Computed values

According to DFT (r2SCAN), ordered InGa0.5Al0.5O3 (space group P-6m2) has a V/N of 11 Å³/atom.
According to DFT (PBE), Mo2VN3 (space group Pmn21) has a V/N of 10 Å³/atom.
According to DFT (r2SCAN), Cd4CsS4Br (space group P3m1) has a V/N of 28 Å³/atom.
At the DFT (r2SCAN) level, CsSi2BO6 (space group P1) shows a V/N of 13 Å³/atom. When CsSi2BO6 (I41/acd) is measured, the volume is 13.66 Å³/atom (diffraction).
According to r²SCAN+U, V3O4 (space group P-1) has a V/N of 10 Å³/atom.
According to DFT (r2SCAN), Rb3SbAs6 (space group R3m) has a V/N of 39 Å³/atom.
According to DFT (r2SCAN), PtUB4 (space group Cmmm) has a V/N of 11 Å³/atom.
According to r²SCAN+U, Mn2PrO5 (space group Pbam) has a V/N of 12 Å³/atom. In the lab, it shows a volume of 11.60 Å³/atom (diffraction).
At the DFT (r2SCAN) level, paramontroseite VO2 shows a V/N of 11 Å³/atom. In the lab, VO2 (Pnma) shows a volume of 11.21 Å³/atom (diffraction).
At the DFT (r2SCAN) level, CaLu2Ag2S5 (space group R3m) shows a V/N of 23 Å³/atom.
At the DFT (r2SCAN) level, ordered K0.5Na0.5W2O6 (space group P4/mmm) shows a V/N of 13 Å³/atom.
At the DFT (r2SCAN) level, Fe2Sr5O9 (space group I4/mmm) shows a V/N of 14 Å³/atom.
According to DFT (r2SCAN), Co5Fe4Ge3O16 (space group P-4m2) has a V/N of 10 Å³/atom.
At the DFT (r2SCAN) level, VMnN2 (space group Cmcm) shows a V/N of 9 Å³/atom.
At the DFT (r2SCAN) level, MnFeF6 (space group P-1) shows a V/N of 12 Å³/atom.
At the r²SCAN+rVV10 level, Mn2CoO4 (space group Imma) shows a V/N of 10 Å³/atom.
At the r²SCAN+U level, CrCoF6 (space group P-1) shows a V/N of 12 Å³/atom.
According to DFT (r2SCAN), BiCaSr (space group I4/mmm) has a V/N of 36 Å³/atom.
According to DFT (r2SCAN), Cr2CuO4 (space group I41/amd) has a V/N of 10 Å³/atom. In the lab, it shows a volume of 10.10 Å³/atom (293 K, diffraction).
According to HSEsol, Sb2Se2S (space group Pnma) has a V/N of 27 Å³/atom.
According to DFT (r2SCAN), BaTe2O7 (space group P2/c) has a V/N of 14 Å³/atom.
At the r²SCAN+U level, PtNiLa2O6 (space group R-3) shows a V/N of 12 Å³/atom.
According to r²SCAN+rVV10, LuTiO3 (space group Pnma) has a V/N of 11 Å³/atom.
At the DFT (PBE) level, WHfC2 (space group P63/mmc) shows a V/N of 11 Å³/atom.